Simulation summary

| formula | symmetry | system | method | remark | result | experimental value |
|---|---|---|---|---|---|---|
| ordered Sn0.5Ge0.5O2 | No. 65 | under biaxial strain of +0.75% in the (001) plane | DFT (PBEsol) | - | maximum first-shell bond length around oxygen 2.098 Å; lattice strain perpendicular to the (001) planes -0.509 % | - |
| hafnium germanate (HfGeO4) | No. 65 | - | DFT (PBE) | without LO-TO splitting | highest optical phonon frequency at Γ 763 cm⁻¹ | - |
| hafnium nitride (HfN) | No. 225 | lattice fixed to that of NbN | DFT-LDA | - | N(E) within ~0.2 eV of E_F 0.266 states/eV per atom; average v_F 12.05 10⁵ m/s | - |
| copper indium oxide (CuInO2) | No. 99 | at 12 gigapascals | TPSS | - | computed electronic band gap 0.00 eV | - |
| B4N3P | No. 44 | - | PBE+D3(BJ) | - | atomic volume 10.5 Å³ per atom | - |
| CdHgZnS3 | No. 156 | under biaxial strain of -1.2% in the (0001) plane | DFT (PBEsol) | without LO-TO splitting | highest optical phonon frequency at Γ 328 cm⁻¹ | - |
| ordered Ga0.5Al1.5Se3 | No. 148 | - | SevenNet-l3i5 (machine-learned potential) | - | lowest zone-center optical phonon frequency (negative if imaginary) 65.70 cm⁻¹ | - |
| Sc2AlN3 | No. 139 | ε_[110] = +2%, uniaxial | DFT (PBE) | - | computed electronic band gap 0.30 eV | - |
| ordered Cu3Al0.5Ga0.5 | No. 25 | at 15 gigapascals | DFT-LDA | - | N(E) within ~0.2 eV of E_F 0.292 states/eV per atom | - |
| Sc2PtLi | No. 225 | lattice fixed to that of Sc2PtGa | DFT-LDA | - | N(E) within ~0.2 eV of E_F 0.679 states/eV per atom; average v_F 2.507 10⁵ m/s | - |
| BiSbTe3 | - | sheet, +3% equibiaxial in-plane strain | r2SCAN meta-GGA | doubtful | IP 5.55 eV | - |
| ordered Sc0.6Ga0.2Al0.2N | No. 107 | under biaxial strain of +1.5% in the (001) plane | PBE0 | - | computed smallest direct gap 2.162 eV | - |
| PtCoB2 | No. 119 | under biaxial strain of +1.5% in the (001) plane | DFT (PBEsol) | - | N(E) within ~0.2 eV of E_F 0.260 states/eV per atom | - |
| AgBP2S6 | - | sheet, -0.75% equibiaxial in-plane strain | PBEsol+D3 | doubtful: it relaxed to a cell whose proportions differ from the given one's by over 8% | electron affinity (EA) 4.18 eV | - |
| B1 silver chloride | - | +1% biaxial strain in (001), no Poisson relaxation | TASK | - | computed electronic band gap 2.38 eV | unstrained AgCl (Fm-3m): band gap = 3.0 eV |
| Lu2Ge2O5 | No. 164 | at 4.5 gigapascals | HSE06@PBE | - | computed smallest direct gap 1.783 eV | - |
| ferroelectric sodium nitrite | - | ε_[010] = -1%, uniaxial | HSE06@PBE | - | computed smallest direct gap 4.601 eV | unstrained NaNO2 (Imm2): optical gap = 3.14 eV (293.15 K, optical absorption edge) |
| galena (lead sulfide) | - | - | PW91 | - | atomic volume 26.9 Å³ per atom | volume = 25.86 Å³/atom (120 K, diffraction) |
| MgGa2As2 | No. 65 | lattice fixed to that of CdGa2As2 | DFT (PBE) | doubtful | N(E) within ~0.2 eV of E_F 0.364 states/eV per atom | - |
| copper indium telluride (CuInTe2) | No. 12 | - | DFT (PBE) | - | average Te-site bond length (6 nearest neighbors) 2.946 Å | - |
| Ga4NPAs2 | I-4 | +1% biaxial strain in the (001) plane | DFT (PBEsol) | - | lattice strain perpendicular to the (001) planes -1.019 % | - |
| Fe2PdZn | P4/mmm | - | r2SCAN meta-GGA | not the ground state; doubtful: the average over energy may be far from the value at the Fermi level itself, and can even change the other way | N(E) within ~0.4 eV of E_F 0.864 states/eV per atom | - |
| InGaAlP3 | No. 156 | under biaxial strain of +1% in the (0001) plane | r2SCAN meta-GGA | - | strain energy 2.397 meV per atom; average in-plane stress (tensile positive) 1.708 GPa | - |
| LiCu3Al4O8 | C2 | -1% biaxial strain in the (010) plane | DFT (PBEsol) | doubtful | m_h* (harmonic average over directions) 5.567 mₑ | - |